Computed values

## CrIr3 in P2/m
SevenNet-l3i5 (machine-learned potential) results
remark: not the ground state
V/N: 14.0 Å³ per atom

## ScMnPt2 in I4/mmm
DFT (PBEsol) results
V/N: 15.5 Å³ per atom

## Ge11C in P3m1
MACE-MPA-0 (machine-learned potential) results
V/N: 21.8 Å³ per atom

## Sc3Pd2Ni in P4/mmm
DFT (LDA) results
V/N: 16.2 Å³ per atom

## Pb2Sn4Te3Se3 in C2/m
DFT (PBEsol) results
remark: doubtful: it relaxed to a cell whose proportions differ from the given one's by over 8%
V/N: 29.3 Å³ per atom

## Pb2BiNbO6 in P4/mmm
DFT (r2SCAN) results
V/N: 15.2 Å³ per atom

## titanium(III) nitride (TiN) in P-6m2
MACE-MPA-0 (machine-learned potential) results
V/N: 9.8 Å³ per atom
experiment: TiN (Fm-3m): volume 9.49 Å³/atom (diffraction)

## NbMoS3Se in P3m1, -0.75% uniaxial strain along [11-20]
r2SCAN+D3(BJ) results
V/N: 19.2 Å³ per atom

## Ba4ZnCd in Cmmm, -1.5% biaxial strain in the (001) plane
DFT (PBEsol) results
V/N: 41.1 Å³ per atom

## LaYCo in Immm, at 2 GPa
DFT (r2SCAN) results
V/N: 24.9 Å³ per atom

## Ga7PSb6 in I-4m2
DFT (PBEsol) results
V/N: 27.2 Å³ per atom

## Cd4Bi in P-3m1
DFT (PBEsol) results
V/N: 23.7 Å³ per atom

## HgCd3STe3 in P3m1
MACE-MPA-0 (machine-learned potential) results
V/N: 34.2 Å³ per atom

## SrSb3 in C2/m
DFT (r2SCAN) results
V/N: 34.2 Å³ per atom

## Ca2ZnO3 in C2/m
rigid-ion Morse (force field) results
V/N: 12.1 Å³ per atom

## Nb4ZnSiC2 in P-6m2
DFT (PBEsol) results
V/N: 14.0 Å³ per atom